1. PdAl (space group P2_13): isotropic Eliashberg theory in PBEsol Tc (isotropic Migdal–Eliashberg) 0.0 K
2. KIrAs (space group P4/nmm): isotropic Eliashberg theory in PBEsol Tc (isotropic Migdal–Eliashberg) 0.4 K
3. NaSn2As2 (space group R-3m): isotropic Eliashberg theory in PBEsol Tc (isotropic Migdal–Eliashberg) 1.7 K; vs experiment: superconducting temperature = 1.3 K (by resistivity and specific heat, on single crystals)
4. Lu2S (space group P-3m1): isotropic Eliashberg theory in PBEsol Tc (isotropic Migdal–Eliashberg) 0.0 K
5. SrAlSi (space group P-6m2): isotropic Eliashberg theory in PBEsol Tc (isotropic Migdal–Eliashberg) 4.5 K; vs experiment: SrAlSi (phase not stated): superconducting temperature = 5.1 K
6. YIrC (space group P2_13): isotropic Eliashberg theory in PBEsol Tc (isotropic Migdal–Eliashberg) 1.4 K
7. Sn4P3S (space group Pm-3m): isotropic Eliashberg theory in PBEsol Tc (isotropic Migdal–Eliashberg) 4.1 K
8. ThSn (space group Fm-3m): isotropic Eliashberg theory in PBEsol Tc (isotropic Migdal–Eliashberg) 0.0 K
9. BiPdTe (space group P-3m1): isotropic Eliashberg theory in PBEsol Tc (isotropic Migdal–Eliashberg) 1.2 K; vs experiment: BiPdTe (cobaltite type, P213): superconducting temperature = 1.2 K (approximate)
10. NaGa2 (space group Imma): isotropic Eliashberg theory in PBEsol Tc (isotropic Migdal–Eliashberg) 4.2 K
11. Li4Sr3Sb4 (space group Immm): isotropic Eliashberg theory in PBEsol Tc (isotropic Migdal–Eliashberg) 0.0 K
12. NaTl-type LiCd (space group Fd-3m): isotropic Eliashberg theory in PBEsol Tc (isotropic Migdal–Eliashberg) 0.2 K
13. La6YTh (space group P3m1): isotropic Eliashberg theory in PBEsol Tc (isotropic Migdal–Eliashberg) 8.5 K
14. Li2MgPb3 (space group P-3m1): isotropic Eliashberg theory in r²SCAN Tc (isotropic Migdal–Eliashberg) 3.1 K
15. Sc2TcBe (space group Fm-3m): isotropic Eliashberg theory in PBEsol Tc (isotropic Migdal–Eliashberg) 2.7 K
16. Ra2ZnSi (space group P63/mmc): isotropic Eliashberg theory in PBEsol Tc (isotropic Migdal–Eliashberg) 0.0 K
17. MgHg2 (space group I4/mmm): isotropic Eliashberg theory in PBEsol Tc (isotropic Migdal–Eliashberg) 0.3 K; vs experiment: superconducting temperature = 4 K (tI6 (MoSi2))
18. Laves phase KBi2: isotropic Eliashberg theory in PBEsol Tc (isotropic Migdal–Eliashberg) 3.0 K; vs experiment: superconducting temperature = 3.58 K
19. BaPtSb (space group P6_3/mmc): isotropic Eliashberg theory in PBEsol Tc (isotropic Migdal–Eliashberg) 3.6 K; vs experiment: BaPtSb (P-6m2): superconducting temperature = 1.64 K (by heat capacity, on single crystals)
20. Li2AgGe2 (space group I4_1/amd): isotropic Eliashberg theory in PBEsol Tc (isotropic Migdal–Eliashberg) 0.0 K
21. LaRh6Si4 (space group P-6m2): isotropic Eliashberg theory in PBEsol Tc (isotropic Migdal–Eliashberg) 0.0 K
22. D019 MgCd3: isotropic Eliashberg theory in PBEsol Tc (isotropic Migdal–Eliashberg) 0.0 K; vs experiment: superconducting temperature = 0.185 K (DO_19)
23. Pd2AgAuH2 (space group Cmmm): isotropic Eliashberg theory in PBEsol Tc (isotropic Migdal–Eliashberg) 2.2 K
24. KHg2 (space group Imma): isotropic Eliashberg theory in PBEsol Tc (isotropic Migdal–Eliashberg) 1.7 K; vs experiment: superconducting temperature = 1.2 K
25. CaInSn2 (space group P4/mmm): isotropic Eliashberg theory in PBEsol Tc (isotropic Migdal–Eliashberg) 3.0 K
26. Pd3Al2 (space group I4/mmm): isotropic Eliashberg theory in PBEsol Tc (isotropic Migdal–Eliashberg) 0.0 K
27. TcRu2Si2 (space group I4mm): isotropic Eliashberg theory in r²SCAN Tc (isotropic Migdal–Eliashberg) 5.0 K
28. HfZrCu (space group Ima2): isotropic Eliashberg theory in r²SCAN Tc (isotropic Migdal–Eliashberg) 10.1 K
29. PdBiSb (space group P213): isotropic Eliashberg theory in PBEsol Tc (isotropic Migdal–Eliashberg) 0.1 K
30. Re3B2 (space group P-3m1): isotropic Eliashberg theory in PBEsol Tc (isotropic Migdal–Eliashberg) 4.9 K
31. Y4SiAs2Br (space group I4/mmm): isotropic Eliashberg theory in PBEsol Tc (isotropic Migdal–Eliashberg) 0.0 K
32. CaRhSi2 (space group Cmcm): isotropic Eliashberg theory in PBEsol Tc (isotropic Migdal–Eliashberg) 4.2 K